DFT results

Compound	Symmetry	Case	experiment	Method	Remark	Volume [Å³/atom]
Mg-Pd-Pt-Cu compound Mg4PdPtCu6	R-3m	(1,1) superlattice	-	EAM (force field)	doubtful: it relaxed to a cell whose proportions differ from the given one's by over 8%	15.6
Ti2CoAl2	I4mm	-	-	GAM	-	14.4
LaYNi2Au	Amm2	1 + 1 superlattice	-	DFT (PBEsol)	-	19.5
Hf-Cu compound Hf2Cu3	P4/nmm	-	-	DFT (PBEsol)	-	15.4
Al-Y-Ag compound AlYAg2	Fm-3m	-	-	DFT (PBEsol)	-	19.1
BeHgSiGeAs4	I-4	(3,3) superlattice	-	DFT (PBEsol)	-	21.7
La2C2N4BrCl	P-1	2 + 2 superlattice	-	DFT (PBEsol)	-	16.0
VTe2	P-3m1	-	VTe2 (C2/m): volume = 24.47 Å³/atom (diffraction)	r2SCAN+D3(BJ)	-	25.6